Calculated properties

GGA-PBEsol predicts that Hf3SnO8 in Immm (on the lattice of Ti3SnO8) (remark: without LO-TO splitting) has a highest Γ-point phonon frequency of 946 cm^-1. RPBE predicts that cubic lithium silver antimonide Li<sub>2</sub>AgSb in #225 (remark: doubtful: differences from other cells or methods may come from unequal k-meshes, smearings or other settings; without LO-TO splitting) has a highest Γ-point phonon frequency of 310 cm^-1. PBE+D3(BJ) predicts that tetragonal ordered Cd<sub>0.5</sub>Hg<sub>0.5</sub>Br<sub>2</sub> in #115 (remark: without LO-TO splitting) has a highest Γ-point phonon frequency of 189 cm^-1. r2SCAN+D3(BJ) predicts that GeS2 in P42/nmc (remark: without LO-TO splitting) has a highest Γ-point phonon frequency of 473 cm^-1. GGA-PBE predicts that tetragonal ordered W<sub>0.75</sub>Mo<sub>0.25</sub>Se<sub>3</sub> in #123 (remark: without LO-TO splitting) has a highest Γ-point phonon frequency of 275 cm^-1. GGA-PBE predicts that tetragonal cadmium copper oxide CdCuO<sub>2</sub> in #123 (remark: without LO-TO splitting) has a highest Γ-point phonon frequency of 571 cm^-1. r2SCAN meta-GGA predicts that hexagonal gallium monophosphide (remark: without LO-TO splitting) has a highest Γ-point phonon frequency of 379 cm^-1. Experimentally, GaP (zinc blende, F-43m) has a highest zone-centre phonon of 367 cm⁻¹ (Raman spectroscopy). r2SCAN+rVV10 predicts that PbSiC2 in P3m1 (remark: without LO-TO splitting) has a highest Γ-point phonon frequency of 812 cm^-1. GGA-PBEsol predicts that anatase-type tin(IV) oxide (same cell size and shape as ZrO<sub>2</sub>) (remark: without LO-TO splitting) has a highest Γ-point phonon frequency of 710 cm^-1. When unstrained SnO2 (rutile, P42/mnm) is measured, the highest zone-centre phonon is 777 cm⁻¹ (single crystal, B2g mode). GGA-PBEsol gives tetragonal silver tetrachloroaluminate (AgAlCl<sub>4</sub>) in #112 (remark: without LO-TO splitting) a highest Γ-point phonon frequency of 497 cm^-1. Stillinger-Weber (force field) predicts that trigonal ordered Cd<sub>0.5</sub>Zn<sub>0.5</sub>Se<sub>0.5</sub>Te<sub>0.5</sub> in #156 (under biaxial strain of +0.5% in the (0001) plane) (remark: without LO-TO splitting) has a highest Γ-point phonon frequency of 299 cm^-1. GGA-PBEsol predicts that orthorhombic magnesium zinc oxide Mg<sub>2</sub>ZnO<sub>3</sub> in #71 (under biaxial strain of +4.5% in the (001) plane, other dimensions fixed) (remark: without LO-TO splitting) has a highest Γ-point phonon frequency of 447 cm^-1.